Calculated properties

Task: estimate the Boltzmann equation in r²SCAN, with Ag's mass set to 63.5 result for AgAs2 in P2_1/c (temperature: 300, mass of: Ag, mass: 63.5).
Answer: share of the lattice thermal conductivity that is tunnelling between modes at 300 K by the Boltzmann equation in r2SCAN, with one element's mass changed 14.40 %, share of the heat-carrying phonons' scattering that is by four-phonon collisions at 300 K by the Boltzmann equation in r2SCAN, with one element's mass changed 13.8 %, free path beyond which half of the heat is carried at 300 K by the Boltzmann equation in r2SCAN, with one element's mass changed 36.0 nm, lattice thermal conductivity along a at 300 K by the Boltzmann equation in r2SCAN, with one element's mass changed 1.25 W/(m K), lattice thermal conductivity along b at 300 K by the Boltzmann equation in r2SCAN, with one element's mass changed 1.12 W/(m K) and lattice thermal conductivity along c at 300 K by the Boltzmann equation in r2SCAN, with one element's mass changed 1.48 W/(m K)

Task: estimate the r²SCAN+rVV10 result for NHF6 in R3m.
Answer: formation energy -0.73 eV/atom

Task: estimate the DFT (r2SCAN) result for the (20-25) surface of Gd2Ir3Zn in R-3m.
Answer: work function 3.59 eV

Task: estimate the r²SCAN0 result for Hf3K2O8 in Pmmn.
Answer: formation energy -2.99 eV/atom

Task: estimate the r²SCAN+rVV10 result for MgHg2S3 in Imm2.
Answer: volume 24.5 Å³/atom

Task: estimate the r²SCAN+rVV10 result for As3Ge4Os3 in Im-3m.
Answer: volume 16.4 Å³/atom

Task: estimate the r²SCAN's bands fitted to HSE06's (with spin-orbit coupling) result for Ge13S3Te10 in R3 (temperature: 300, bands: hse06, carriers: holes, doping: 19).
Answer: band gap of the bands used, in HSE06 with spin-orbit coupling 0.72 eV

Task: estimate the r²SCAN+rVV10 result for BLiSe2 in P-4m2.
Answer: density 4.17 g/cm³, energy above competing phases 134 meV/atom and cohesive energy 3.87 eV/atom

Task: estimate the DFT (r2SCAN) result for Os6RuW in P-6m2.
Answer: reflectance at 58.4 nm by TDDFT 42.8 %, reflectance at 30.4 nm by TDDFT 1.19 %, depth of absorption at 58.4 nm by TDDFT 3.6 nm and depth of absorption at 30.4 nm by TDDFT 19.0 nm

Q: What does an optimally tuned hybrid (PBE-based) give for LaAlO3 in I4/mcm?
A: The tuned share of exact exchange at short range is 28.2 % and the spread of the Wannier function that it's tuned on is 1.33 Å².

Task: estimate the r²SCAN+rVV10 result for the (001) surface of Pd2Pt in Immm.
Answer: work function 5.01 eV

Q: What does Boltzmann equation in PET-MAD, on a structure that the potential relaxed and DFT didn't give for CuLi2O2 in Immm (temperature: 300)?
A: The lattice thermal conductivity in its best direction at 300 K by the Boltzmann equation in a learned potential is 20.87 W/(m K), the lattice thermal conductivity in its worst direction at 300 K by the Boltzmann equation in a learned potential is 12.52 W/(m K), the ratio of the best direction's lattice thermal conductivity to the worst's at 300 K by the Boltzmann equation in a learned potential is 1.67, the mean lattice thermal conductivity with one isotope of each element at 300 K by the Boltzmann equation in a learned potential is 15.97 W/(m K), the share of the lattice thermal conductivity that is tunnelling between modes at 300 K by the Boltzmann equation in a learned potential is 2.00 % and the share of the heat-carrying phonons' scattering that is by four-phonon collisions at 300 K by the Boltzmann equation in a learned potential is 7.0 %.

Task: estimate the r²SCAN+U result for gamma-Ni2O4Si.
Answer: highest vibration at Γ, without the longitudinal shift 838 cm⁻¹, share of the strongest infrared line in the strength of all 64 %, strength of the strongest infrared line 3171 km/mol per formula unit, strength per volume of all the infrared lines 75.25 km/mol per Å³ and frequency of the strongest infrared line 802 cm⁻¹
As measured, Ni2O4Si (Fd-3m) has a highest zone-centre phonon of 848 cm⁻¹ (Raman).

Q: What does DFT (r2SCAN) give for Ca2InTeO6 in P21/c?
A: The volume is 13.0 Å³/atom.

Q: What does r²SCAN+U give for CrGeO5Y in Pbam?
A: The formation energy is -2.78 eV/atom.

Task: estimate the DFT (r2SCAN) result for the (111) surface of Ga2N4SnZn in I-42m (remark: may be polar).
Answer: surface energy 2.15 J/m2

Q: What does Boltzmann equation in PET-MAD, on a structure that the potential relaxed and DFT didn't give for AlAuBaHgTe4 in P3_1 (temperature: 300)?
A: The mean lattice thermal conductivity at 300 K by the Boltzmann equation in a learned potential is 0.32 W/(m K), the lattice thermal conductivity in its best direction at 300 K by the Boltzmann equation in a learned potential is 0.36 W/(m K), the lattice thermal conductivity in its worst direction at 300 K by the Boltzmann equation in a learned potential is 0.24 W/(m K), the ratio of the best direction's lattice thermal conductivity to the worst's at 300 K by the Boltzmann equation in a learned potential is 1.50, the mean lattice thermal conductivity with one isotope of each element at 300 K by the Boltzmann equation in a learned potential is 0.32 W/(m K) and the mean width of the phonons, as a share of their frequency, at 300 K by the Boltzmann equation in a learned potential is 4.10 %.

Q: What does r²SCAN+rVV10 give for Au2Zn3 in P-3m1?
A: The highest plasma frequency of any direction is 7.97 eV.

Q: What does DFT (r2SCAN) give for MgZnO2 in Cmmm?
A: The magnetic moment is 0.00 μB/atom.

Task: estimate the DFT (PBEsol) result for Cu7Ge2 in P-62m.
Answer: volume 12.3 Å³/atom

Task: estimate the DFT (r2SCAN) result for half-Heusler AuMgSn in F-43m.
Answer: least plasma energy over polarisations 6.79 eV, ratio of the second-greatest to the greatest of the three principal plasma energies 1, share of sunlight that a flat surface absorbs 34 %, transmittance of daylight through a film 10 nm thick 69 %, plasmonic quality −ε1/ε2 at 633 nm 1.38 and reflectance at 633 nm 63 %

Q: What does DFT (r2SCAN) give for B4O8Si in C2?
A: The shear modulus is 120 GPa and the Young's modulus is 286 GPa.

Q: What does DFT (r2SCAN) give for OZr3 in R-3c?
A: The resistivity at 300 K of a square wire 8 nm wide in r2SCAN, with any correction for spin-orbit coupling is 54.9 μΩ cm, the Drude lifetime of the electrons at 300 K in r2SCAN, with any correction for spin-orbit coupling is 18.7 fs, the phonon-limited resistivity at 77 K by Ziman's formula is 8.18 μΩ cm, the plasma energy in r2SCAN, with any correction for spin-orbit coupling is 2.13 eV, the rise of the phonon-limited resistivity with temperature at 300 K in r2SCAN, with any correction for spin-orbit coupling is 0.373 % per K and the ratio of the highest to the lowest resistivity by direction in r2SCAN, with any correction for spin-orbit coupling is 2.30.

Task: estimate the hybrid DFT (HSE06) result for CrNbVO6 in P312 (wavelength: 193).
Answer: refractive index at 193 nm on HSE06's bands 2.16 and birefringence at 193 nm on HSE06's bands 0.197